Simulation summary

* Sc2Ni2N3Br3 (space group P-6m2), on the lattice of Sc2Ni2N3Cl3: DFT (LDA) net magnetic moment 0.2 μB/atom
* Co9Cu5 (space group P3m1): DFT-PBEsol net magnetic moment 1.0 μB/atom
* Ge2V2Te5 (space group P-3m1): rVV10 net magnetic moment 0.5 μB/atom
* NiFe (space group R-3m): DFT-PBE net magnetic moment 1.6 μB/atom; vs observed: NiFe (alloy, Fm-3m): saturation moment per atom = 1.64 μB (magnetic induction)
* VSeTe (space group P3m1): SCAN net magnetic moment 0.3 μB/atom
* Mn3SnC (space group Pm-3m), +2% biaxial strain in the (001) plane, other dimensions held: DFT (LDA) net magnetic moment 0.7 μB/atom; vs observed: unstrained Mn3SnC (cubic antiperovskite, Pm-3m): saturation moment per atom = 0.234 μB (powder, 5 K, SQUID magnetization)
* FeCo2NiB2 (space group Cm): BLYP net magnetic moment 0.6 μB/atom
* ordered MnSe0.5Te0.5 (space group P-6m2), -1% biaxial strain in the (11-20) plane: DFT-PBE net magnetic moment 0.0 μB/atom
* D03 Fe3Al: DFT-PBEsol net magnetic moment 1.5 μB/atom; vs observed: saturation moment per atom = 1.3 μB
* Na3FeO4 (space group Pmn21), -0.8% biaxial strain in the (001) plane: mBJ net magnetic moment 0.4 μB/atom
* face-centered cubic Ni: DFT-r2SCAN net magnetic moment 0.7 μB/atom; vs observed: saturation moment per atom = 0.616 μB (fcc, ground state, T = 0)
* Cr2MoO6 (space group Aea2): PBE+U net magnetic moment 0.7 μB/atom
* CrNiTe2 (space group P-3m1): DFT-r2SCAN (remark: doubtful) net magnetic moment 0.6 μB/atom
* MnFe2PtNi8 (space group Pmm2): DFT (LDA) net magnetic moment 1.2 μB/atom
* Mn2NCl (space group P3m1): DFT-PBEsol net magnetic moment 0.7 μB/atom
* Be3MnAu3Li (space group R3): DFT-PBE net magnetic moment 0.0 μB/atom
* Fe3Pt2Co3 (space group P-4m2), +0.5% biaxial strain in the (001) plane: DFT-PBE net magnetic moment 1.8 μB/atom
* V3Mn3Sn2 (space group Pm), -1% uniaxial strain along [010]: DFT-PBEsol net magnetic moment 0.5 μB/atom
* V3Fe3Co2 (space group P-4m2), +0.5% biaxial strain in the (001) plane: DFT-r2SCAN (remark: doubtful) net magnetic moment 1.1 μB/atom
* K2MoCl3Br3 (space group R3m), -2.25% uniaxial strain along [0001]: DFT (LDA) net magnetic moment 0.2 μB/atom
* RuRhCo2 (space group P3m1), -1.5% biaxial strain in the (0001) plane: rSCAN net magnetic moment 0.9 μB/atom
* Co4AgCu3 (space group I4/mmm): DFT-PBE net magnetic moment 0.9 μB/atom
* Mo3Fe3GaGe (space group Pm), on the lattice of Mo3Fe3SnGe: DFT-PBE net magnetic moment 0.8 μB/atom
* GdNi5 (space group P6/mmm), +1.5% uniaxial strain along [11-20]: DFT-PBEsol net magnetic moment 1.4 μB/atom; vs observed: unstrained GdNi5 (P6/mmm): saturation moment per atom = 1.128 μB (polycrystal, 4.2 K, magnetization saturated at 9 T)
* WCrN2 (space group P3m1): DFT-PBEsol net magnetic moment 0.4 μB/atom
* ScFe6Ge6 (space group P6/mmm), spins alternating (0001) planes: DFT-PBEsol net magnetic moment 0.0 μB/atom
* CuF2 (space group Pbca): rVV10 net magnetic moment 0.0 μB/atom
* FeS (space group P63/mmc): DFT-PBE (remark: doubtful) net magnetic moment 0.1 μB/atom
* LuEu2Rh3Si8 (space group Immm): PBE+U net magnetic moment 1.0 μB/atom
* Ca2FeTaO6 (space group P4/mmm): LAK (remark: doubtful) net magnetic moment 0.5 μB/atom
* antiperovskite Co3ZnC: DFT-PBE net magnetic moment 0.2 μB/atom
* AgCrS2 (space group R-3m), on the lattice of AuCrS2: DFT-PBE net magnetic moment 0.0 μB/atom